Calculated properties

Q: What does PBEsol give for body-centered cubic tantalum metal?
A: The atomic volume is 17.7 Å³/atom.
Experiment gives it a volume of 18.01 Å³/atom (diffraction).

Q: What does PBE give for SnSb2Te4 (I-4m2)?
A: The atomic volume is 35.0 Å³/atom.
Measurements on SnSb2Te4 (R-3m) find a volume of 31.94 Å³/atom (diffraction).

Q: What does PBE give for Cd4Ca4As3PCl4 (P-6m2) (+0.5% biaxial strain in the (0001) plane)?
A: The atomic volume is 29.1 Å³/atom.

Task: estimate the r2SCAN result for vanadium tantalum niobium carbide (VTa2NbC4) (Pmm2) (-1.5% uniaxial strain along [100]).
Answer: atomic volume 10.6 Å³/atom

Q: What does SevenNet-l3i5 (machine-learned potential) give for GeSi3C3Sn (P3m1) (at 6 GPa)?
A: The atomic volume is 13.8 Å³/atom.

Q: What does PET-OMat-S (machine-learned potential) give for the Fe-Ni compound Fe3Ni2 (P4/mmm)?
A: The atomic volume is 11.3 Å³/atom.

Task: estimate the LDA result for 15R-zinc sulphide.
Answer: atomic volume 18.7 Å³/atom
Measurements on it find a volume of 19.85 Å³/atom (15-layer polytype, diffraction).

Task: estimate the r²SCAN+D4 result for cesium calcium hydride (Pm-3m) (-1% biaxial strain in the (111) plane).
Answer: atomic volume 19.0 Å³/atom

Q: What does optB88-vdW give for SnCuO2 (P4mm)?
A: The atomic volume is 15.3 Å³/atom.

Q: What does PET-MAD-S 1.6 (machine-learned potential) give for the Nb-Mo-Cu compound NbMoCu6 (P-6m2) (at 4 GPa)?
A: The atomic volume is 12.7 Å³/atom.

Task: estimate the r2SCAN result for CsSnIBr2 (P4/mmm) (+1% uniaxial strain along [110]).
Answer: atomic volume 42.9 Å³/atom

Task: estimate the PBEsol result for La4B2N5 (C2/m) (-0.8% uniaxial strain along [100]).
Answer: atomic volume 14.5 Å³/atom